Crystal, Symmetry, Functional, E_form [eV per atom], expt.
Ni2B, "I4/mcm, #140", B3LYP, -0.13, "formation enthalpy = -63.8 kJ/mol (tetragonal, 298 K)"
TlCl, Pm-3m, PBEsol, -0.96, "formation enthalpy = -204 kJ/mol (cubic, 298 K)"
CeWO4Cl, "Pc, #7", HSE06, -2.71, -
half-Heusler LiZnP, -, HSE06+D3, -0.68, -
perovskite RbMnF3, "Pm-3m, #221", LDA, -2.62, -
palmierite-type Sr3(PO4)2, -, revPBE+D3, -2.92, formation enthalpy = -985.4 kcal/mol (298 K)
FeB-type HfSi, -, LAK, -0.78, "formation enthalpy = -34 kcal/mol, or -0.737 eV/atom (298 K, listed as formation energy)"
B20 RuGe, "P213, #198", rev-vdW-DF2, -0.24, -
zinc-blende ZnTe, -, r2SCAN-L, -0.54, "formation enthalpy = -120 kJ/mol, or -0.624 eV/atom (zincblende (B3), 298 K)"
TlBiTe2, R-3m, PBE, -0.31, -
Sr2Bi2O5, "Pnma, #62", B3LYP, -2.10, -
Cs2AgF4, Cmce, r2SCAN, -2.33, -
KNb3O8, Cmcm, r2SCAN, -2.85, -
h-LuMnO3, "P63cm, #185", revPBE, -2.50, -
CsDyCdSe3, "Cmcm, #63", PBE+D3, -1.37, -
zinc-blende GaAs, -, HSE06+D3, -0.42, formation enthalpy = -71 kJ/mol (298 K)
skutterudite CoAs3, -, AM05, -0.36, -
Re2Al, "I4/mmm, #139", r2SCAN0, -0.42, -
γ-CuBr, -, HSE06+D3, -0.39, "formation enthalpy = -25.1 kcal/mol (sphalerite, 298 K)"
fluorite-type TiH2, -, PBEsol, -0.59, "formation enthalpy = -144.4 kJ/mol, or -0.4987 eV/atom (powder, experimental value quoted from a compilation)"
alpha-TiAu, -, rVV10, -0.42, -
B11 ZrAg, -, vdW-DF2, -0.12, -
LaB4, "P4/mbm, #127", "PET-MAD (a learned potential that was trained on r2SCAN), at its own relaxed structure and not DFT's", -0.62, -
Cr2SiO4, "Fddd, #70", RPBE, -1.84, -
La2O2(SO4), C2/c, B3LYP, -2.91, -
monoclinic ZnWO4, -, "HSE06, corrected for spin-orbit coupling", -1.95, "formation enthalpy = -1273.8 kJ/mol (monoclinic, 298 K)"
phenacite-type Ge3N4, -, r2SCAN, -0.14, Ge3N4 (phase not stated): formation enthalpy = -68.2 kJ/mol (298 K)
hexagonal ReB2, -, "PET-OMATPES (a learned potential that was trained on r2SCAN), at its own relaxed structure and not DFT's", -0.46, -
1T-VSe2, -, HSEsol, -0.89, -
Ca4GdO(BO3)3, "Cm, #8", r2SCAN+rVV10, -3.26, -
HgCr2S4, Fd-3m, rVV10, -0.59, -
orthorhombic YF3, Pnma, "PET-OMat (a learned potential that was trained on PBE), at its own relaxed structure and not DFT's", -4.12, formation enthalpy = -1718.4 kJ/mol (298 K)